Calculated properties

Q: What does DFT-r2SCAN give for a (10-2) slab of triclinic Ag5CuV2O8 in P1 (remark: may be polar)?
A: The specific surface energy is 0.51 J/m2.

Task: estimate the DFT-r2SCAN result for rhombohedral GaAl7O12 in R-3.
Answer: net magnetization 0.00 μB per atom

Task: estimate the DFT-HSE06 result for Y2MgB4O10 in P21/c.
Answer: computed VBM–CBM gap 7.01 eV

Q: What does r2SCAN+rVV10 give for monoclinic La5Bi2O12 in C2/m?
A: The net magnetization is 0.00 μB per atom.

Q: What does r2SCAN+rVV10 give for ilmenite-type ZnGeO3 in R-3?
A: The G is 67 GPa and the E is 180 GPa.

Task: estimate the DFT-HSE06 result for orthorhombic CsKSe2 in Pmc2_1.
Answer: computed VBM–CBM gap 2.24 eV

Q: What does optB86b-vdW give for monoclinic GaCl3 in P2_1/c?
A: The theoretical density is 2.68 g cm⁻³ and the E_hull (compound itself excluded from the hull) is -198 meV/atom.
In the lab, GaCl3 (phase not stated) shows a density of 2.47 g/cm³ (298 K).

Q: What does r2SCAN+rVV10 give for InGa3Te4 in P2/m?
A: The E_form is -0.41 eV atom⁻¹.

Q: What does DFT-r2SCAN give for a (100) slab of orthorhombic Ca2Al2O5 in Pmna (remark: perhaps lowered by a distortion)?
A: The specific surface energy is 0.88 J/m2.

Task: estimate the r2SCAN+rVV10 result for Ra6AgS5 in P21/m.
Answer: bulk elastic modulus 33 GPa

Q: What does DFT-HSE06 give for rhombohedral RbLiIn2F6 in R3m?
A: The computed VBM–CBM gap is 4.43 eV.

Task: estimate the DFT-HSE06 result for Pt15TcS16 in C2/m.
Answer: computed VBM–CBM gap 0.70 eV

Task: estimate the RPBE result for a (001) slab of monoclinic Pt19Ag6Au5B4 in Pm (slab: large).
Answer: Ead of C using RPBE 3.75 eV, ΔE_CH3* (RPBE) 0.74 eV and RPBE ΔΔE_ads (C − CH3) 3.01 eV

Q: What does DFT-r2SCAN give for tetragonal KAg2SbS4 in I-42m?
A: The volume per atom is 25.4 Å^3/atom.
Measurements on it find a volume of 25.01 Å³/atom (diffraction).

Task: estimate the DFT-r2SCAN result for cubic Ba3Rh4Zn4 in I-43m.
Answer: volume per atom 22.2 Å^3/atom

Q: What does r2SCAN+rVV10, against HSE06's band edges give for a hydrogen interstitial defect in tetragonal Be2SiC2 in P4_2/nmc?
A: The defect formation energy of interstitial hydrogen in the +1 charge state for EF at the top of the valence band is 0.74 eV.

Task: estimate the DFT-r2SCAN result for monoclinic Rb4V2O7 in C2/m.
Answer: E_form -2.46 eV atom⁻¹

Task: estimate the DFT-r2SCAN result for Co2WGa in Fm-3m.
Answer: bulk elastic modulus 238 GPa

Task: estimate the r2SCAN+rVV10 result for orthorhombic BeAu2O3(OH)F in Cmcm.
Answer: G 26 GPa and E 71 GPa

Q: What does r2SCAN+rVV10 give for monoclinic HfReO4(AsO4) in P2_1/m?
A: The theoretical density is 4.85 g cm⁻³ and the cohesive energy of the solid is 5.84 eV atom⁻¹.

Task: estimate the DFT-r2SCAN result for Hf3GeO8 in P-43m.
Answer: volume per atom 10.6 Å^3/atom

Task: estimate the DFT-r2SCAN result for tetragonal AcAl4 in I4/mmm.
Answer: E_form -0.35 eV atom⁻¹

Q: What does DFT-r2SCAN give for a (110) slab of triclinic Be6PbGe5P12 in P1 (remark: perhaps lowered by a distortion)?
A: The specific surface energy is 1.01 J/m2.

Q: What does DFT-HSE06 give for monoclinic PrTaO4 in P2_1/c (remark: 4f levels left out)?
A: The computed minimum direct energy gap is 5.29 eV.